First-principles data

r²SCAN predicts that monoclinic ScTi$_{2}$N$_{2}$ (space group C2/m) has a total magnetic moment per atom of 0.00 Bohr magnetons per atom.

GGA-PBEsol predicts that the (112) facet of monoclinic Ni$_{3}$Sn$_{4}$ (space group C2/m) (NSP calculation) has a γ$_{surf}$ of 1.17 J/m2.

r²SCAN predicts that orthorhombic YSc$_{2}$Al (space group Immm) has a ρ$_{calc}$ of 3.51 g/cm3, a decomposition energy ΔE$_{d}$ (compound minus competing phases) of 47 meV atom⁻¹, an E$_{coh}$ of 4.18 eV atom⁻¹ and a density of states at the Fermi level of 1.03 per eV per atom.

HSE gives Cu2HgSe2SnTe2 (space group C2) a calculated bandgap energy of 0.36 eV.

r2SCAN+rVV10 predicts that the (11$\bar{2}$0) facet of rhombohedral Fe$_{5}$Ge$_{2}$ (space group R$\bar{3}$m) has an electron work function of 4.66 eV.

r²SCAN predicts that trigonal SrAg$_{2}$S$_{2}$ (space group P$\bar{3}$m1) has a total magnetic moment per atom of 0.00 Bohr magnetons per atom.

r²SCAN predicts that orthorhombic Sc$_{4}$Ni$_{3}$Si (space group Amm2) has a ρ$_{calc}$ of 4.72 g/cm3, an E$_{coh}$ of 4.88 eV atom⁻¹ and a density of states at the Fermi level of 0.768 per eV per atom.

r²SCAN gives cubic Co$_{3}$CdN (space group Pm$\bar{3}$m) a V/N of 11.2 Å³/atom. Experiment gives it a volume of 11.34 Å³/atom (diffraction).

r2SCAN+DMFT at 600 K with a fixed double counting, paramagnetic predicts that orthorhombic GdNi$_{4}$Si (space group Cmmm) has an energy gap from paramagnetic DMFT of 0.0 eV, a mass enhancement m*/m from DFT+DMFT of 1.23, a γ$_{DMFT}$ per f.u. of 9.8 mJ/(mol K²), a largest instantaneous local magnetic moment along one axis from DMFT of 0.98 Bohr magnetons and a largest long-lived local moment of the paramagnet along a single axis from dynamical mean-field theory of 0.05 Bohr magnetons.

r²SCAN predicts that HfTi3 (space group P63/mmc) has a total magnetic moment per atom of 0.00 Bohr magnetons per atom.

r²SCAN gives rock-salt CaO (space group Fm-3m) a bulk modulus B of 117 GPa. When it is measured, the bulk modulus is 113 GPa.

the RPA on the spins' coupling (on r2SCAN+U's orbitals) predicts that monoclinic Sr$_{2}$CoRuO$_{6}$ (space group C2/m) has an E$_{AFM}$ − E$_{FM}$ (RPA) of -55 meV per magnetic atom and a RPA superexchange coupling across one anion of -27.7 meV.

r²SCAN gives Ba2SrWO6 (space group C2/m) a ρ$_{calc}$ of 6.73 g/cm3, a decomposition energy ΔE$_{d}$ (compound minus competing phases) of -37 meV atom⁻¹ and an E$_{coh}$ of 6.08 eV atom⁻¹.

r2SCAN+rVV10 predicts that InSbTe3 (space group R3m) has a bulk modulus B of 31 GPa.

derived from r2SCAN and from the RPA on formation and cohesion (on r2SCAN's orbitals) gives LiGaSi2O6 (space group C2/c) a formation energy difference (RPA − DFT) of -0.05 eV atom⁻¹.

r²SCAN gives monoclinic Ca$_{2}$ScNbO$_{6}$ (space group P2$_{1}$/c) a ΔE$_{f}$ of -3.42 eV atom⁻¹.